DFT results

1. InGaTe₃ [R32]: PBEsol cell volume per atom 29.6 Å^3/atom
2. FeNi₇ [Cmmm], +2.4% [001] uniaxial strain: PBEsol cell volume per atom 10.6 Å^3/atom
3. Ga5As3Sb2 [R3m], +1.2% biaxial strain in the (11-20) plane: PBEsol cell volume per atom 25.4 Å^3/atom
4. silicon [C2/m], (001)-plane biaxial strain: +0.8%: GFN1-xTB (tight binding) cell volume per atom 23.1 Å^3/atom; vs experimental value: unstrained Si (Fd-3m): volume = 20.02 Å³/atom (298 K, diffraction)
5. calcium fluoride [Pnma], -3% [010] uniaxial strain: PET-OMat-S (machine-learned potential) cell volume per atom 12.7 Å^3/atom; vs experimental value: unstrained CaF2 (Fm-3m): volume = 13.58 Å³/atom (diffraction)
6. NaAlTe₂ [P3m1]: SevenNet-0 (machine-learned potential) cell volume per atom 35.5 Å^3/atom
7. In₂NP [P3m1]: PET-OMat-S (machine-learned potential) cell volume per atom 21.0 Å^3/atom
8. Fe₂IrPd [P4/mmm], (001)-plane biaxial strain: -0.8%: PET-OMat-S (machine-learned potential) cell volume per atom 13.4 Å^3/atom
9. NbPbS₂ [P6₃/mmc]: AM05 cell volume per atom 21.5 Å^3/atom
10. TiVO₄ [I4̄m2], (001)-plane biaxial strain: -1.5%: MACE-MPA-0 (machine-learned potential) cell volume per atom 11.6 Å^3/atom
11. RbYS2 [R-3m]: PBE cell volume per atom 27.6 Å^3/atom; vs experimental value: volume = 26.95 Å³/atom (302 K, diffraction)
12. InBAs₂ [R3m]: LDA cell volume per atom 20.0 Å^3/atom